According to DFT (PBEsol), the Li-Y-Rh compound LiYRh4 (F-43m, cubic) has a formation energy of -0.37 eV atom⁻¹. At the DFT (r2SCAN) level, IrCuGaAl (Cmme) shows a magnetization M of 0.00 μ_B/atom. At the the Bethe-Salpeter equation (on r2SCAN's bands) level, Cs2TiGe3O9 (R32, rhombohedral) (gap: G0W0) shows a lowest singlet exciton binding energy from the Bethe–Salpeter equation of 1.770 eV, an energy of the first bright exciton relative to the lowest singlet exciton of 452 meV, an energy spacing from the lowest singlet exciton (S1) to the first nondark one of 0.000 meV, a total oscillator strength of the first bright excitonic transition of 0.26 per nm³, a lowest bright exciton oscillator strength for optimally polarised light of 0.4 per nm³ and a ΔEST of 219.7 meV. According to DFT (r2SCAN), spinel Si3N4 has a formation energy of -1.12 eV atom⁻¹. In experiments on it, the formation enthalpy is -776 kJ/mol, or -1.149 eV/atom (powder, oxide melt drop solution calorimetry). According to DFT (r2SCAN), Y3Co3Ga8 (Immm) has a magnetization M of 0.00 μ_B/atom. At the r2SCAN+rVV10 level, SnP2O7 (R-3, rhombohedral) shows a volumetric mass density of 3.58 g cm⁻³, an energy above the lowest-energy combination of other phases of 7 meV per atom and an atomization energy per atom of 5.32 eV atom⁻¹. According to hybrid DFT (HSE06), CuTe2Cl (P2_1/c, monoclinic) has a calculated direct band gap of 1.58 eV. At the DFT (r2SCAN) level, CaNbO2N (Pmc2_1, orthorhombic) shows a (∂Eg/∂T)_V at T ≈ 300 K (fixed cell, r²SCAN phonons) of -0.523 meV/K.